DFT results

[PBEsol] TaNbZnNi [P4mm, No. 99]: volume = 14.7 Å³/atom
[PET-OMat-S (machine-learned potential)] Cu₃AsS₄ [P4̄3m, No. 215], under uniaxial strain of -1% in the [110] direction: volume = 18.6 Å³/atom; vs measured: unstrained Cu3AsS4 (Pmn21): volume 18.46 Å³/atom (diffraction)
[PBEsol] ZnGeP2 [P-4m2]: volume = 19.6 Å³/atom; vs measured: ZnGeP2 (I-42d): volume 20.05 Å³/atom (diffraction)
[LDA] SrPdO₃ [P6₃22, No. 182]: volume = 14.5 Å³/atom
[PET-OMAD-S (machine-learned potential)] Mg₂HfTiN₄ [P2/m, No. 10], under uniaxial strain of +1.5% in the [001] direction: volume = 10.5 Å³/atom
[TM] WPt [Pmma]: volume = 15.2 Å³/atom
[HISS] A15 Mo3Pt [Pm-3n]: volume = 15.1 Å³/atom; vs measured: volume 15.50 Å³/atom (diffraction)
[mBEEF] Sr₂PtH₄ [I4/mmm, No. 139]: volume = 15.3 Å³/atom
[WC] BaScGeF [P4/nmm, No. 129], +1% equibiaxial strain in (110): volume = 25.0 Å³/atom
[r2SCAN] Zr₃Pd₅AuAl₃ [Imm2, No. 44]: volume = 16.8 Å³/atom
[LDA] BiTeS [C2/m, No. 12]: volume = 29.2 Å³/atom
[r2SCAN] Ba2N2I [C2/c]: volume = 27.3 Å³/atom
[BEEF-vdW] rock-salt SnSe, under uniaxial strain of -1.2% in the [110] direction: volume = 28.6 Å³/atom; vs measured: unstrained SnSe (Fm-3m): volume 27.27 Å³/atom (diffraction)
[HSE06] AgHg2AlTe4 [I-42m], at 1.5 GPa: volume = 32.0 Å³/atom
[r2SCAN] CsNa2P [R3m]: volume = 34.9 Å³/atom
[r2SCAN] PbSnSeS [Pmm2, No. 25]: volume = 27.4 Å³/atom
[MACE-MPA-0 (machine-learned potential)] TiVCN [P4mm, No. 99]: volume = 9.4 Å³/atom
[HSE06] HgIn₄Sb₄S [R3m, No. 160], under uniaxial strain of +1% in the [11̄00] direction: volume = 33.6 Å³/atom
[LDA] ScIn2AlN4 [R-3m], +3.6% biaxial strain in the (0001) plane: volume = 11.5 Å³/atom
[SevenNet-0 (machine-learned potential)] Zn4InGaO7 [P63/mmc]: volume = 12.3 Å³/atom
[optPBE-vdW] Ge₃Si₅ [R3m, No. 160], under uniaxial strain of +0.8% in the [0001] direction: volume = 21.9 Å³/atom
[BEEF-vdW] Hf4InPtN2 [P-6m2]: volume = 16.3 Å³/atom
[r2SCAN+D3(BJ)] LiCdSb [F-43m]: volume = 24.3 Å³/atom
[MS-PBEl] CrGe [P2₁3, No. 198]: volume = 13.7 Å³/atom